{"compound": "MgZn4O5", "space_group": "R3m", "system": "neutral O vacancy (site 2 of 5), 30-atom cell", "method": "DFT (PBE)", "theoretical widest gap near the Fermi level [eV]": 0.787, "theoretical gap between filled and empty levels [eV]": 0.787, "experiment": "Mg0.2Zn0.8O (wurtzite, P63mc): band gap = 3.58 eV (film, 300 K, UV-Vis transmittance and reflectance)"}
{"compound": "tetragonal Pb₂SeS", "space_group": "P4/mmm", "method": "DFT (PBE)", "density [g/cm³]": 7.605, "mean distance to the nearest neighbour [Å]": 3.061, "mean distance from S to its 6 nearest neighbours [Å]": 3.061, "mean distance from Se to its 6 nearest neighbours [Å]": 3.061}
{"compound": "TiSi", "space_group": "Cmmm", "system": "(010) surface, 10.3 Å film", "method": "DFT (PBEsol)", "work function [eV]": 3.73}
{"compound": "tetragonal SnZnBeGeP₄", "space_group": "I4̄", "system": "(100) facet, 8.1 Å thick layer", "method": "DFT (PBEsol)", "surface energy [J/m2]": 1.02}
{"compound": "trigonal Si₃C₂Ge", "space_group": "P3m1", "system": "neutral Ge vacancy, 24-site supercell, all Δμ = 0 relative to the elemental phases", "method": "DFT (PBEsol)", "defect formation energy [eV]": -1.02}
{"compound": "tetragonal titanium vanadium oxide TiVO₄", "space_group": "P4̄2₁m", "method": "r2SCAN meta-GGA", "density of states within about 0.4 eV of the Fermi level [states/eV per atom]": 0.352, "spin polarisation near the Fermi level [%]": 99.53, "largest spin moment on one atom [μB]": 1.022}
{"compound": "tetragonal SnSi₄Ge₅", "space_group": "I4̄m2", "system": "B atom occupying a Si lattice site (site 1 of 2), sublattice concentration 1/12", "method": "PET-MAD-S 1.6 (machine-learned potential)", "substitution energy [eV]": 0.77}
{"compound": "Al3InAsSb3", "space_group": "R3m", "method": "HSEsol", "theoretical band gap [eV]": 1.14}
{"compound": "rhombohedral gallium aluminum selenide GaAlSe₃", "space_group": "R32", "method": "DFT-LDA", "elastic constant C44 [GPa]": 24.57, "Poisson's ratio (Hill average)": 0.316, "longitudinal speed of sound in a polycrystal [km/s]": 4.694, "transverse speed of sound in a polycrystal [km/s]": 2.437, "elastic Debye temperature [K]": 296.9}
{"compound": "intermetallic PdZn", "system": "thin (101)-oriented layer, approximately 9 Å thick, with Au on the outermost Zn sites", "method": "r2SCAN meta-GGA", "density of states within about 0.2 eV of the Fermi level [states/eV per atom]": 0.267}
{"compound": "In4Ga3AlN8", "space_group": "Cm", "method": "DFT (PBEsol)", "lattice constant a [Å]": 12.33, "lattice constant b [Å]": 3.336, "lattice constant c [Å]": 11.62}
{"compound": "orthorhombic Sn₂CGe", "space_group": "Pmn2₁", "system": "(100) facet, 3.9 Å thick layer", "method": "DFT-LDA", "electron affinity [eV]": 4.08}
{"compound": "ε-iron monosilicide", "method": "DFT (PBE)", "volume [Å³/atom]": 11.1}
{"compound": "GeSiO4", "space_group": "P21", "system": "(001) surface, 7.0 Å film", "method": "DFT (PBEsol)", "electron affinity [eV]": 5.28}
{"compound": "monoclinic Al₂In₃PAs₄", "space_group": "Cm", "method": "r2SCAN meta-GGA", "lattice constant a [Å]": 7.208, "lattice constant b [Å]": 4.162, "lattice constant c [Å]": 17.24}
{"compound": "rhombohedral Ge₃Si₃N₈", "space_group": "R3", "system": "C atom occupying a N lattice site (next to 3 Si), sublattice concentration 1/16", "method": "HSE06@PBE", "theoretical gap between filled and empty levels [eV]": 2.220, "net spin moment of the cell [μB]": 1, "largest spin moment on one atom [μB]": 0.219}
{"compound": "L10 NiPd", "space_group": "P4/mmm", "system": "(110) surface, 9.4 Å film", "method": "MEAM (force field)", "surface energy [J/m2]": 1.72}
{"compound": "trigonal strontium zinc antimonide SrZn₂Sb₂", "space_group": "P3̄m1", "system": "Au atom occupying a Zn lattice site, sublattice concentration 1/12", "method": "PET-OMat-S (machine-learned potential)", "substitution energy [eV]": 0.13}
{"compound": "beta-NaFeO2-type zinc germanium dinitride", "system": "(010) facet, 16.2 Å thick layer", "method": "DFT (PBE)", "surface energy [J/m2]": 1.56}
{"compound": "Heusler SnAg₂Li", "method": "PET-MAD-S 1.6 (machine-learned potential)", "energy of formation [eV/atom]": -0.20}
{"compound": "covellite CuS", "space_group": "P63/mmc", "system": "Br substituting for S (4-fold site), 5.56% Br", "method": "r2SCAN meta-GGA", "lattice constant a [Å]": 3.790, "lattice constant c [Å]": 16.45, "mean distance from the doped site to its 4 nearest neighbours [Å]": 2.554, "change in volume per atom [%]": 1.746}
{"compound": "trigonal tin germanide SnGe₇", "space_group": "P3m1", "system": "neutral Sn vacancy, 32-atom cell, Ge-rich growth conditions", "method": "SevenNet-0 (machine-learned potential)", "defect formation energy [eV]": 1.11}
{"compound": "tetragonal yttrium nickel borocarbide", "space_group": "I4/mmm", "system": "(100) facet, 7.1 Å thick layer", "method": "DFT (PBE)", "surface energy [J/m2]": 2.14}
{"compound": "zinc-blende SiGe", "space_group": "F4̄3m", "method": "DFT (PBE)", "lattice constant a [Å]": 5.600, "density [g/cm³]": 3.810, "mean distance to the nearest neighbour [Å]": 2.425, "mean distance from Si to its 4 nearest neighbours [Å]": 2.425}
{"compound": "thorium palladium silicide ThPd₂Si₂", "system": "thin (100)-oriented layer, approximately 10 Å thick, with Fe on the outermost Pd sites", "method": "DFT (PBEsol)", "remark": "doubtful", "density of states within about 0.2 eV of the Fermi level [states/eV per atom]": 0.789}
{"compound": "tetragonal tantalum vanadium carbide Ta₂VC₃", "space_group": "I4/mmm", "system": "Nb atom occupying a Ta lattice site, with 25% niobium", "method": "RPBE", "remark": "doubtful: the k-mesh, or the interpolation on it, may be too coarse", "density of states within about 0.4 eV of the Fermi level [states/eV per atom]": 0.453}
{"compound": "rhombohedral Si₅Ge₃Sn₂", "space_group": "R3m", "method": "DFT (PBE)", "density of states within about 0.4 eV of the Fermi level [states/eV per atom]": 0.077}
{"compound": "orthorhombic intermetallic KBiPb", "space_group": "Imma", "method": "PET-OMat-S (machine-learned potential)", "bulk modulus [GPa]": 24}
{"compound": "triclinic beryllium silver gallium sulfide BeAgGaS₃", "space_group": "P1̄", "system": "(100) facet, 14.6 Å thick layer", "method": "DFT (PBE)", "electron affinity [eV]": 5.30}
{"compound": "TiNb2CN2", "space_group": "Imm2", "system": "(010) surface, 6.5 Å film", "method": "DFT (PBE)", "work function [eV]": 3.16}
{"compound": "orthorhombic intermetallic ZrTiSn₂", "space_group": "Pmn2₁", "method": "PET-MAD-S 1.6 (machine-learned potential)", "lowest optical phonon at the zone centre (negative if imaginary) [cm⁻¹]": 60.74}
{"compound": "Ru2Al3", "system": "(001) film, about 7 Å thick, with Cu for the outermost Al", "method": "r2SCAN meta-GGA", "density of states within about 0.2 eV of the Fermi level [states/eV per atom]": 1.008}